Computed values

At the DFT (PBE) level, ordered PdSe0.5Te0.5 [P-6m2] shows an E_f of -0.30 eV/atom.

According to SevenNet-l3i5 (machine-learned potential), CoNiAl2 [P4/mmm] ([100]–[001] shear strain: +3%) has a ΔE vs. the undeformed cell of 2.874 meV/atom and a shear stress of 2.587 GPa.

According to r2SCAN meta-GGA, a sheet of Sn2ZrPtS4Se4 (+3% in-plane uniaxial strain perpendicular to the shortest lattice vector) has an ionization potential of 6.23 eV.

According to HSE06 hybrid DFT, Cu2PbGeS4 [I-4] (+2.4% isotropic strain within the (001) plane) has a calculated lowest direct band-gap energy E_dir of 1.967 eV. Experiment gives unstrained Cu2PbGeS4 (P31) a smallest direct gap of 1.78 eV (powder, diffuse reflectance).

At the SevenNet-l3i5 (machine-learned potential) level, InGaAl4P6 [C222] (uniaxially strained by +0.75% along [010]) shows a ΔE vs. the undeformed cell of 0.267 meV/atom and a uniaxial stress (+ tensile, − compressive) of 0.527 GPa.

According to WC, Fe2PtNi9 [P4/mmm] has a DOS within ~0.4 eV of EF of 1.063 states/eV per atom, a spin polarisation of the electronic states near the Fermi level of -49.45 % and a highest spin moment of any atom of 2.813 μ_B.

At the DFT (PBEsol) level, Sr2MnFeO6 [P4/mmm] (+1.6% biaxial strain in the (100) plane, other dimensions held) shows a DOS within ~0.2 eV of EF of 0.281 states/eV per atom, a highest spin moment of any atom of 2.924 μ_B, a ΔE vs. the undeformed cell of 6.298 meV/atom and an average in-plane stress (σxx + σyy)/2 (tensile > 0) of 6.040 GPa.

At the r2SCAN meta-GGA level, Mn3Fe2TiO8 [C2/m] shows a highest spin moment of any atom of 4.460 μ_B.

At the TPSS level, polar orthorhombic zirconium dioxide (-1.5% biaxial strain parallel to (001), zero out-of-plane strain) shows a calculated lowest direct band-gap energy E_dir of 4.123 eV. As measured, unstrained ZrO2 (monoclinic, P21/c) has a smallest direct gap of 5.3 eV (electron energy loss spectroscopy).

At the r2SCAN meta-GGA level, ordered ZnSe0.5Te0.5 [R3m] (-2% isotropic strain within the (0001) plane) shows a calculated lowest direct band-gap energy E_dir of 0.932 eV. Measurements on unstrained ZnSe0.5Te0.5 (alloy, F-43m) find a band gap of 2.12 eV.

At the DFT (PBEsol) level, Cd2MnTe3 [Cm] (+2% uniaxial strain along [010]) shows a longest Cd bond length in the first coordination shell of 2.809 Å and a mean transverse strain ε_trans of -0.724 %.

According to DFT (PBE), Pb2SnTiO6 [R3m] (remark: without LO-TO splitting) has a highest Γ-point phonon frequency of 739 cm⁻¹.